Calculated properties

According to r2SCAN meta-GGA, double perovskite Ba2InNbO6 has a volume of 14.3 Å³ per atom. At the r2SCAN meta-GGA level, Sr4O2(SO4)S (P1) shows a volume of 18.1 Å³ per atom. At the r2SCAN meta-GGA level, LaYCrO6 (P1) shows a volume of 14.0 Å³ per atom. According to r2SCAN meta-GGA, CaMo (P21/m) has a volume of 29.2 Å³ per atom. At the r2SCAN meta-GGA level, LiMnNiSn (F-43m) shows a volume of 14.2 Å³ per atom. According to r2SCAN meta-GGA, Cu2AgIn3 (P31m) has a volume of 19.2 Å³ per atom. According to r2SCAN+rVV10, InNbS4 (P2/c) (no spin) has a volume of 21.9 Å³ per atom. According to r2SCAN meta-GGA, Sr6CoRuSi (Cmcm) has a volume of 40.2 Å³ per atom. At the r2SCAN meta-GGA level, ZrCrFe (Cmcm) shows a volume of 15.8 Å³ per atom. According to r2SCAN+rVV10, BNO4 (P21) has a volume of 12.4 Å³ per atom. According to r2SCAN+rVV10, Rb2PtC2 (P-3m1) has a volume of 25.6 Å³ per atom. When it is measured, the volume is 26.08 Å³/atom (diffraction). According to r2SCAN meta-GGA, Li5Ni3N3 (P-62m) has a volume of 11.4 Å³ per atom. According to r2SCAN meta-GGA, Mn3Pd2 (Immm) has a volume of 14.7 Å³ per atom. At the r2SCAN meta-GGA level, RbKZrCl3F3 (P-3) shows a volume of 26.2 Å³ per atom. At the r2SCAN meta-GGA level, ZnInGeN3 (Pna21) shows a volume of 12.6 Å³ per atom. At the r2SCAN+rVV10 level, CdGaAsO (P-1) shows a volume of 19.1 Å³ per atom. At the r2SCAN meta-GGA level, BaY2TiO6 (Pnma) shows a volume of 15.3 Å³ per atom. According to r2SCAN meta-GGA, PaNiAg4 (P4/nmm) has a volume of 17.7 Å³ per atom. At the r2SCAN+rVV10 level, Cu2Ni3S4 (P-1) shows a volume of 15.3 Å³ per atom. According to r2SCAN+rVV10, Ba3(BO3)Br3 (P-1) has a volume of 24.3 Å³ per atom. According to r2SCAN+rVV10, Y3AlSb4 (Amm2) has a volume of 30.2 Å³ per atom. According to r2SCAN meta-GGA, Tb2Mo3Si4 (P21/c) has a volume of 16.8 Å³ per atom. According to r2SCAN meta-GGA, ScS2 (P2/c) has a volume of 22.2 Å³ per atom. According to r2SCAN+rVV10, rock-salt PbSe (Fm-3m) has a volume of 28.9 Å³ per atom. Experimentally, it has a volume of 28.67 Å³/atom (298 K, diffraction).